DFT results

Hf2TiO6 (Immm), P = 4 GPa | r2SCAN0 | computed bandgap 4.36 eV
BaAlSiH (P3m1) | rSCAN | computed bandgap 0.92 eV
In4Al2P5Sb (Cm), on the lattice of In4Al2As5Sb | revTPSS | computed bandgap 0.00 eV
Hf4S7Se (P3m1) | GW (G0W0 from PBE) | computed bandgap 1.50 eV
zinc metasilicate (R32), [11-20] axis strained uniaxially by +4.5% | HSE06@PBE | computed bandgap 4.96 eV
CoPtNi2Si4 (Pm), [001] axis strained by +2%, remaining dimensions unchanged | GGA-PBEsol | computed bandgap 0.00 eV
Mo2Se3Te (P3m1), -0.8% biaxial strain in the (0001) plane | PBE+D3(BJ) | computed bandgap 0.59 eV; vs lab value: Mo2Se3Te (alloy, P63/mmc): optical gap 1.42 eV (1 layer, photoluminescence peak)
h-boron nitride (P6_3/mmc), -1% (0001) biaxial strain | GW (G0W0 from PBE) | computed bandgap 5.19 eV; vs lab value: unstrained BN (hexagonal, P63/mmc): band gap 6.4 eV (approximate)